[r²SCAN] Ba₃As₂Bi [#189]: Debye temperature from elastic wave velocities = 163.7 K
[r²SCAN] NbN [#225]: Debye temperature from elastic wave velocities = 594.1 K [expt.: Debye temperature 363 K (calorimetric, heat capacity)]